TiNbRu4Al2(11-20) slab (R-3m), 6.4 Å film by DFT (r2SCAN) => WF 4.58 eV
Ni2Ge(010) slab (Pnma), 7.6 Å film by DFT (r2SCAN) => WF 4.87 eV
CuSeS(100) slab (Pca2_1), 12.0 Å film by DFT-PBE => WF 5.11 eV
GeSb2Te4 (R3m), 2D form, 2 layers by DFT (LDA) (remark: doubtful) => WF 4.49 eV
delta-WN(11-20) slab, 8.6 Å film by DFT-PBE => WF 4.48 eV [observed: WN (phase not stated): work function = 5 eV (capacitor top electrode material)]
Nb3V2N5(010) slab (Amm2), 14.3 Å film by DFT-PBE => WF 3.89 eV
Li2Ga, (010) film, about 9 Å thick, with Cd for the outermost Li by DFT-PBE => WF 4.09 eV
NbSe2 (P6_3/mmc), 2D form, 3 layers by DFT (LDA) => WF 5.85 eV [observed: NbSe2 (P63/mmc): work function = 5.9 eV]